{"compound": "trigonal GeSi10C", "space_group": "P3m1, No. 156", "system": "under biaxial strain of +1.5% in the (11-20) plane", "method": "GFN1-xTB (tight binding)", "remark": "without LO-TO splitting", "highest-frequency Γ mode without LO–TO splitting [1/cm]": 634}
{"compound": "tetragonal Zn2BaGeSi", "space_group": "I4mm, No. 107", "method": "HSE06", "remark": "without LO-TO splitting", "highest-frequency Γ mode without LO–TO splitting [1/cm]": 313}
{"compound": "Mg3BN3", "space_group": "P4/mmm", "system": "+1.5% biaxial strain in the (001) plane", "method": "GGA-PBEsol", "remark": "without LO-TO splitting", "highest-frequency Γ mode without LO–TO splitting [1/cm]": 1733}
{"compound": "rhombohedral YCd2AsO6", "space_group": "R3, No. 146", "method": "MACE-MPA-0 (machine-learned potential)", "remark": "without LO-TO splitting", "highest-frequency Γ mode without LO–TO splitting [1/cm]": 684}
{"compound": "Si3C", "space_group": "Imm2", "system": "-3% biaxial strain in the (001) plane", "method": "r²SCAN", "remark": "without LO-TO splitting", "highest-frequency Γ mode without LO–TO splitting [1/cm]": 694}
{"compound": "trigonal Ga4Te3Se", "space_group": "P3m1, No. 156", "system": "shear strain of +2.25% between the [0001] and [11-20] directions", "method": "HSE06+D3", "remark": "without LO-TO splitting", "highest-frequency Γ mode without LO–TO splitting [1/cm]": 294}
{"compound": "orthorhombic TaIn2AsO8", "space_group": "Cmmm, No. 65", "system": "keeping the Ga2TaAsO8 lattice", "method": "GGA-PBEsol", "remark": "without LO-TO splitting", "highest-frequency Γ mode without LO–TO splitting [1/cm]": 970}
{"compound": "cubic Ru2LiSi", "space_group": "Fm-3m, No. 225", "system": "keeping the LiCo2Si lattice", "method": "HISS", "remark": "without LO-TO splitting", "highest-frequency Γ mode without LO–TO splitting [1/cm]": 671}
{"compound": "trigonal Ga3AlN2Sb2", "space_group": "P3m1, No. 156", "method": "HSE06", "remark": "without LO-TO splitting", "highest-frequency Γ mode without LO–TO splitting [1/cm]": 684}
{"compound": "tetragonal TiHfSi", "space_group": "I4/mmm, No. 139", "method": "GGA-PBEsol", "remark": "without LO-TO splitting", "highest-frequency Γ mode without LO–TO splitting [1/cm]": 354}
{"compound": "chalcopyrite silver aluminum telluride", "system": "+1.6% uniaxial deformation along [110]", "method": "GGA-PBEsol", "remark": "without LO-TO splitting", "highest-frequency Γ mode without LO–TO splitting [1/cm]": 309}
{"compound": "Sn6SSe4Te", "space_group": "P3m1", "method": "GGA-PBEsol", "remark": "without LO-TO splitting", "highest-frequency Γ mode without LO–TO splitting [1/cm]": 201}
{"compound": "orthorhombic PtSrO3", "space_group": "Imma, No. 74", "method": "r²SCAN", "remark": "without LO-TO splitting", "highest-frequency Γ mode without LO–TO splitting [1/cm]": 640}
{"compound": "Pb2ZnI6", "space_group": "P-31m", "method": "PET-OMAD-S+D3(BJ) (machine-learned potential)", "remark": "without LO-TO splitting", "highest-frequency Γ mode without LO–TO splitting [1/cm]": 130}
{"compound": "tetragonal SnAuCu", "space_group": "I4/mmm, No. 139", "system": "+3% uniaxial deformation along [110]", "method": "MACE-MPA-0 (machine-learned potential)", "remark": "without LO-TO splitting", "highest-frequency Γ mode without LO–TO splitting [1/cm]": 161}
{"compound": "Ba2Sr2Cd4Si3Ge", "space_group": "I4mm", "method": "r²SCAN", "remark": "without LO-TO splitting", "highest-frequency Γ mode without LO–TO splitting [1/cm]": 234}
{"compound": "dreyerite (bismuth vanadate)", "system": "+3% uniaxial deformation along [001]", "method": "GGA-PBEsol", "remark": "without LO-TO splitting", "highest-frequency Γ mode without LO–TO splitting [1/cm]": 855, "measured": "unstrained BiVO4 (I41/amd): highest zone-centre phonon 858 cm⁻¹ (Raman)"}
{"compound": "Ba3Sb2", "space_group": "P-3m1", "method": "rev-vdW-DF2", "remark": "without LO-TO splitting", "highest-frequency Γ mode without LO–TO splitting [1/cm]": 110}
{"compound": "monoclinic BiIn2LaTe4", "space_group": "P2/m, No. 10", "system": "under biaxial strain of +1.2% in the (001) plane", "method": "GGA-PBEsol", "remark": "without LO-TO splitting", "highest-frequency Γ mode without LO–TO splitting [1/cm]": 133}
{"compound": "trigonal ZrHf2S3Se3", "space_group": "P3m1, No. 156", "method": "r2SCAN+D3(BJ)", "remark": "without LO-TO splitting", "highest-frequency Γ mode without LO–TO splitting [1/cm]": 330}
{"compound": "rhombohedral AlGa3Mg2O8", "space_group": "R3m, No. 160", "system": "under biaxial strain of -0.75% in the (0001) plane", "method": "r²SCAN", "remark": "without LO-TO splitting", "highest-frequency Γ mode without LO–TO splitting [1/cm]": 746}
{"compound": "orthorhombic vanadium digermanide", "space_group": "Fddd, No. 70", "method": "PET-OMAD-S (machine-learned potential)", "remark": "without LO-TO splitting", "highest-frequency Γ mode without LO–TO splitting [1/cm]": 309}
{"compound": "cubic Zn2ScY", "space_group": "Fm-3m, No. 225", "method": "GGA-PBEsol", "remark": "without LO-TO splitting", "highest-frequency Γ mode without LO–TO splitting [1/cm]": 193}
{"compound": "trigonal Mn6N", "space_group": "P-31m, No. 162", "system": "+1.6% (0001) biaxial strain, out-of-plane dimension fixed", "method": "GGA-PBEsol", "remark": "without LO-TO splitting", "highest-frequency Γ mode without LO–TO splitting [1/cm]": 660}